crystal & symmetry & functional & remark & result & measured \\
\hline
iseite (Mn2Mo3O8) & - & RPBE & - & μ_spin(Mn) 4.04 μB; μ_spin(Mo) 0.00 μB & ordered moment 4.2 μB (for Mn, with the two Mn sites' moments constrained to be equal, at 2 K, by neutron diffraction, on a powder) \\
L10 platinum manganese & - & OFR2 & - & μ_spin(Mn) 3.75 μB & ordered moment 4.3 μB (powder, for Mn, 295 K, neutron diffraction) \\
rock-salt MnO & Fm-3m & DFT-PBE & - & μ_spin(Mn) 4.05 μB & ordered moment 4.79 μB (for Mn) \\
Heusler Ru2MnGa & Fm-3m & BEEF-vdW & - & μ_spin(Mn) 2.72 μB & - \\
Heusler Ru2MnGe & - & LAK & - & μ_spin(Mn) 3.60 μB & ordered moment 3.8 μB (for Mn, neutron diffraction) \\
D019 Mn3Ge & - & DFT-r2SCAN & - & μ_spin(Mn) 3.67 μB & ordered moment 2 μB (hexagonal, for Mn, neutron diffraction) \\
Sm2Mn3Sb4S12 & C2/m & BEEF-vdW & 4f moments left out & μ_spin(Mn) 4.20 μB & - \\
BaMn2Sb2 & I4/mmm & vdW-DF-cx & - & μ_spin(Mn) 3.60 μB & ordered moment 3.83 μB (for Mn, at 6 K, by neutron diffraction, on a single crystal) \\